Task: estimate the DFT-PBEsol result for BaO₆SrZr₂ (P4/mmm, #123) (ε_biax = +2% in the (001) plane, all other strains zero).
Answer: computed smallest valence-to-conduction band gap at the same k-point 3.333 eV

Task: estimate the DFT (LDA) result for Fe2Ni (P-3m1) (-3.6% biaxial strain in the (0001) plane).
Answer: net spin moment 1.76 Bohr magnetons per atom

Task: estimate the MACE-MPA-0 (machine-learned potential) result for Al₂AsInSr (P3m1, #156).
Answer: volume 26.4 Å3/atom

Task: estimate the PBE+U result for CdCsF₆V (Imma, #74).
Answer: largest local magnetic moment (spin contribution) 1.890 μB

Q: What does LDA (VWN) give for Co₆MoNb (P6̄m2, #187)?
A: The DOS within ~0.2 eV of EF is 1.062 states/eV per atom and the largest local magnetic moment (spin contribution) is 0.000 μB.

Task: estimate the WC result for TaN (P63mc) (remark: doubtful).
Answer: Fermi-surface average of vF 2.769 10⁵ m/s

Task: estimate the PET-MAD-S 1.6 (machine-learned potential) result for F₄H₃K (R3̄c, #167) (under uniaxial strain of +1.5% in the [11̄00] direction) (remark: doubtful: it relaxed to a cell whose proportions differ from the given one's by over 8%).
Answer: total energy per atom referenced to zero strain 0.308 meV/atom and longitudinal stress in uniaxial tension (+) or compression (−) 0.585 GPa

Q: What does SevenNet-l3i5 (machine-learned potential) give for BaC₂CdCl₂N₂S₂ (Pm, #6)?
A: The bulk modulus is 10 GPa.

Q: What does SevenNet-l3i5 (machine-learned potential) give for InN₈ScY₆ (C2/m, #12)?
A: The volume is 14.2 Å3/atom.

Task: estimate the DFT-r2SCAN result for HgP₂Rb₄ (R3̄m, #166) (constrained to the K₄HgP₂ lattice).
Answer: hole effective mass (harmonic mean over directions) 1.550 m_0

Task: estimate the PET-MAD-S 1.6 (machine-learned potential) result for PbPdPtSb (P3m1, #156).
Answer: Voigt–Reuss–Hill shear modulus 28.43 GPa, modulus of elasticity (Hill average) 77.81 GPa, c11 126.5 GPa, c12 87.78 GPa, c13 72.90 GPa and c33 169.9 GPa

Q: What does DFT-r2SCAN give for FeB-type SiTi (Pnma, #62) (under uniaxial strain of +1% in the [001] direction)?
A: The longest Si bond length in the first coordination shell is 2.764 angstrom and the average lateral strain is -0.214 %.

Task: estimate the GW (G₀W₀@PBE) result for BaO₃Sr₂ (P3̄m1, #164) (-3% axial strain along [0001] at fixed cross-section).
Answer: computed band gap Eg 4.14 eV

Q: What does MACE-MPA-0 (machine-learned potential) give for Al₅Co (R3̄c, #167)?
A: The lowest ω_opt(Γ) (< 0 if imaginary) is -26.24 1/cm.

Q: What does DFT-PBE give for Ru2Ni2Cu3Al7 (P4mm)?
A: The ρ is 6.322 g/cc, the mean nearest-neighbor separation is 2.553 angstrom, the lattice parameter along the a axis is 3.008 angstrom, the cell length c is 20.29 angstrom and the mean radius of the first coordination shell around the nickel site is 2.664 angstrom.

Task: estimate the DFT-PBEsol result for AsInPd₅ (P4/mmm, #123) (ε_biax = +3% in the (001) plane, all other strains zero).
Answer: DOS within ~0.2 eV of EF 0.184 states/eV per atom, total energy per atom referenced to zero strain 29.99 meV/atom and average of the two in-plane principal stresses (tension taken as positive) 9.682 GPa

Task: estimate the PBE+D3(BJ) result for AlTiO3 (P3m1).
Answer: formation energy -2.83 eV per atom

Experiment gives unstrained ZrMo2 (Fd-3m) a volume of 18.20 Å³/atom (diffraction).
Q: What does EAM (force field) give for C15 ZrMo2 (Fd-3m) (+0.8% biaxial strain in the (001) plane)?
A: The volume is 18.2 Å3/atom.

Task: estimate the DFT-PBEsol result for S₃SeZn₄ (P3m1, #156) (+0.5% (112̄0) biaxial strain).
Answer: lowest ω_opt(Γ) (< 0 if imaginary) 45.60 1/cm, ⟨ε∞⟩ 6.356 and n_avg (long-wavelength limit, mean over directions) 2.521

Q: What does DFT (LDA) give for AlAs₂Ga (P3m1, #156)?
A: The c33 is 159.1 GPa, the c44 is 34.90 GPa, the ν_VRH is 0.256, the calculated Vickers hardness (empirical relation) is 6.516 GPa, the vL (polycrystal) is 5.349 km/s and the polycrystalline shear wave velocity is 3.064 km/s.

Task: estimate the DFT-PBEsol result for GeSi₅ (Imm2, #44) (at 8 GPa).
Answer: volume 19.0 Å3/atom

Task: estimate the PBE+SOC result for a nanosheet of GaS (uniaxial strain of +0.75% in the sheet plane, transverse to the shortest primitive vector).
Answer: electron affinity 3.74 eV

Q: What does PET-OMAD-S+D3(BJ) (machine-learned potential) give for N₃Sc₂Y (P3̄m1, #164) (remark: without LO-TO splitting)?
A: The highest Γ-point phonon frequency is 650 1/cm.

In experiments on Mg0.5Zn0.5O (alloy), the band gap is 4.5 eV (film, metastable solid solution).
Task: estimate the PBE0@PBE result for MgO₂Zn (R3̄m, #166).
Answer: computed band gap Eg 4.88 eV

Task: estimate the PW91 result for Ag₃Co (Pmm2, #25) (under uniaxial strain of +1.5% in the [100] direction).
Answer: DOS within ~0.2 eV of EF 0.976 states/eV per atom, electron spin polarization in an energy window around EF -74.15 % and largest local magnetic moment (spin contribution) 1.790 μB

Task: estimate the HSE06@PBE result for a nanosheet of S₂W.
Answer: E_vac − E_VBM 5.88 eV

Experiment gives unstrained O2Zr (P42/nmc) a volume of 11.16 Å³/atom (diffraction).
Task: estimate the PET-OMat-S (machine-learned potential) result for t-O₂Zr (under uniaxial strain of -2% in the [110] direction).
Answer: volume 11.4 Å3/atom

Task: estimate the SevenNet-0+D3(BJ) (machine-learned potential) result for CaH₂I₂K₂ (P4/mmm, #123) (remark: without LO-TO splitting).
Answer: highest Γ-point phonon frequency 1034 1/cm

Q: What does WC give for O₈Ti₃Zr (P2/m, #10)?
A: The computed smallest valence-to-conduction band gap at the same k-point is 2.011 eV.

Experiment gives unstrained InN (P63mc) a band gap of 0.7 eV (photoluminescence).
Q: What does DFT-PBEsol give for InN (-0.75% (112̄0) biaxial strain)?
A: The computed band gap Eg is 0.00 eV.

Q: What does DFT-PBE give for GeSi2O6 (C222) (+1.5% biaxial strain in the (001) plane)?
A: The lattice parameter along the a axis is 5.240 angstrom, the unit-cell edge length b is 9.233 angstrom, the cell length c is 5.587 angstrom, the ρ is 2.763 g/cc, the mean nearest-neighbor separation is 1.640 angstrom and the smallest first-neighbour distance of germanium is 1.748 angstrom.

Task: estimate the LDA (VWN) result for SSe₃W₂ (P3̄m1, #164) (P3̄m1 chemical order, 20% hetero-pairs).
Answer: computed band gap Eg 0.69 eV